Simulation summary

1. LuPaO4 in I41/amd: DFT (r2SCAN) volume per atom 12.5 A^3/atom
2. triclinic Sc2Zr5O13 in P1, no. 1: DFT (PBE) volume per atom 11.7 A^3/atom
3. orthorhombic B19 nitinol: DFT (r2SCAN) volume per atom 13.4 A^3/atom [expt.: TiNi (P21/m): volume 13.69 Å³/atom (diffraction)]
4. ZnNiCo3O8 in P-1: r2SCAN+U volume per atom 10.1 A^3/atom
5. orthorhombic NaEuPO4 in Ama2, no. 40: DFT (r2SCAN) volume per atom 13.3 A^3/atom
6. orthorhombic Ba2PbTiO6 in Amm2, no. 38: r2SCANh volume per atom 14.4 A^3/atom
7. rhombohedral Mn2InO4 in R3m, no. 160: r2SCAN+U volume per atom 12.2 A^3/atom
8. cubic Cs2PdF6 in Fm-3m, no. 225: DFT (r2SCAN) volume per atom 20.3 A^3/atom [expt.: volume 20.25 Å³/atom (diffraction)]